Computed values

Q: What does r²SCAN, averaged at 300 K give for LiCa2AgAs2 (Pmc21, orthorhombic)?
A: The ⟨mh*⟩ is 0.29 m_0.

Q: What does DFT (PBEsol) give for RbLaNb2O7 (Ima2, orthorhombic)?
A: The ΔEf is -2.90 eV atom⁻¹.

Task: estimate the r²SCAN+rVV10 result for Li3PH(BH4) (Cm, monoclinic).
Answer: average volume per atom 10.3 Å3/atom

Task: estimate the r²SCAN+rVV10 result for MgInGaS4 (R3m, rhombohedral).
Answer: ρ_calc 3.61 g/cm³, decomposition energy ΔEd (compound minus competing phases) 37 meV atom⁻¹ and cohesive energy Ec 3.86 eV atom⁻¹

Q: What does r²SCAN+rVV10 give for NaCaYSe3 (Imm2, orthorhombic)?
A: The m*_DOS,e is 0.57 m_0, the electron effective mass in the lightest direction is 0.27 m_0, the electron effective mass in the heaviest direction is 1.66 m_0, the energy of the next band above the CBM at the same k-point, relative to the CBM is 1.46 eV, the valence-band DOS effective mass is 0.72 m_0 and the hole effective mass in the lightest direction is 0.38 m_0.

Q: What does r²SCAN's bands fitted to HSE06's (with spin-orbit coupling) give for Bi2S3 (P63mc) (temperature: 300, bands: hse06, carriers: electrons, doping: 19)?
A: The HSE06+SOC band gap of the bands used is 0.71 eV.

Task: estimate the DFT (r2SCAN) result for LaPtP (P63/mmc, hexagonal).
Answer: lowest principal resistivity ρ_min at 300 K (phonon scattering only) 32.71 μΩ cm, maximum-to-minimum directional resistivity ratio 2.84, electrical resistivity due to phonon scattering at 77 K, calculated with Ziman's formula and the r2SCAN functional 7.03 μΩ cm, phonon-limited (1/ρ)(dρ/dT) at T = 300 K from r2SCAN 0.36 % per K, Drude momentum relaxation time at T = 300 K calculated with r²SCAN 15.9 fs and ħω_p (r²SCAN) 2.71 eV

Q: What does optB86b-vdW give for Mg2In2SeS4 (P-3m1)?
A: The ρ_calc is 3.87 g/cm³ and the decomposition energy ΔEd (compound minus competing phases) is 48 meV atom⁻¹.

Q: What does DFT (PBEsol) give for LaRu2P2 (I4/mmm, tetragonal)?
A: The full-QHA αV/3 at 300 K (PBEsol) is 6.2 ppm/°C, the fraction of the positive thermal expansion canceled by negative-Grüneisen modes at 300 K (PBEsol) is 22 % and the PBEsol Bα² (bulk modulus B at 0 K, mean linear CTE α at 300 K) is 3.6 J/(m³ K²).

Q: What does DFT (r2SCAN) give for L12 YAl3?
A: The average volume per atom is 19.1 Å3/atom.

Q: What does r²SCAN+rVV10 give for PbHgBr4 (C2/m, monoclinic) (remark: without LO-TO splitting)?
A: The highest Γ-point phonon frequency is 139 cm^-1.

Q: What does DFT (r2SCAN) give for Ba8SrTe3O18 (P21/c)?
A: The ρ_calc is 6.29 g/cm³, the decomposition energy ΔEd (compound minus competing phases) is 6 meV atom⁻¹ and the cohesive energy Ec is 5.05 eV atom⁻¹.

Task: estimate the DFT (PBE) result for Ta2B2O7(C2O4) (Cm).
Answer: average volume per atom 18.1 Å3/atom

Task: estimate the DFT (r2SCAN) result for Lu2Rh3Cd (P-3m1, trigonal).
Answer: net magnetic moment μ 0.00 μB per atom

Q: What does HSE06+D3 give for CdHSBr (P63mc, hexagonal)?
A: The average volume per atom is 21.1 Å3/atom.

Task: estimate the optB86b-vdW result for AlSiTe3 (P-31m, trigonal).
Answer: ρ_calc 5.00 g/cm³ and decomposition energy ΔEd (compound minus competing phases) -37 meV atom⁻¹

Q: What does hybrid DFT (HSE06) give for YSbO3 (P21/c, monoclinic)?
A: The computed energy gap is 3.05 eV.

Q: What does r²SCAN+rVV10 give for CsLaZnTe3 (Cmcm, orthorhombic)?
A: The ΔEf is -1.35 eV atom⁻¹.

Q: What does r²SCAN+rVV10 give for Cu2PdSn (F-43m, cubic)?
A: The net magnetic moment μ is 0.00 μB per atom.

Task: estimate the r²SCAN with independent particles and G0W0's gap result for Ca2TiSnO6 (P21/c, monoclinic).
Answer: independent-particle electronic dielectric constant 4.08, constringence 30.1, spread of the absorption onset energy E_onset between polarisations 0.69 eV and α(230 nm) 17.29 per μm

Task: estimate the DFT (r2SCAN) result for DyMoO4 (I41/a, tetragonal) (remark: 4f moments left out; the magnetic order is undecided).
Answer: net magnetic moment μ 0.17 μB per atom

Task: estimate the DFT (r2SCAN) result for TaVRe2 (Fm-3m, cubic).
Answer: net magnetic moment μ 0.00 μB per atom

Task: estimate the hybrid DFT (HSE06) result for Rb2AgInF6 (I4/m, tetragonal).
Answer: ΔEf -2.48 eV atom⁻¹

Task: estimate the DFT (r2SCAN) result for NaOs2Si2 (I4/mmm, tetragonal).
Answer: ΔEf -0.21 eV atom⁻¹

Q: What does DFT (r2SCAN) give for Al2UO6 (P-31m, trigonal) (temperature: 300)?
A: The four-phonon contribution to the total scattering rate of heat-carrying phonons at 300 K (BTE, r2SCAN) is 2 % and the MFP below which phonons contribute 50% of κ_lat at 300 K (r²SCAN, BTE) is 66.8 nm.

Q: What does r²SCAN, at 300 K with vibrations give for filled skutterudite LaRu4P12?
A: The phonon-corrected volume V at 300 K from the r2SCAN meta-GGA is 15.67 Å3/atom.

Task: estimate the DFT (r2SCAN) result for NaAgAs2S4 (P1, triclinic).
Answer: computed energy gap 1.29 eV

Q: What does DFT (r2SCAN) give for CsBiO2 (C2/c, monoclinic)?
A: The electron effective mass is 1.06 m_0.

Task: estimate the DFT (r2SCAN) result for Sc3GaN (Pm-3m, cubic).
Answer: electrical resistivity at 300 K 22.1 μΩ cm

Q: What does DFT (r2SCAN) give for Pa3Ir (Cmcm, orthorhombic)?
A: The net magnetic moment μ is 0.00 μB per atom.

Q: What does DFT (r2SCAN) give for NaLi4 (I4/m, tetragonal)?
A: The average volume per atom is 24.3 Å3/atom.

Task: estimate the DFT (r2SCAN) result for MnP-type WP (Pnma, orthorhombic) (ISPIN = 1).
Answer: average volume per atom 14.5 Å3/atom
In the lab, WP (Pnma) shows a volume of 14.39 Å³/atom (diffraction).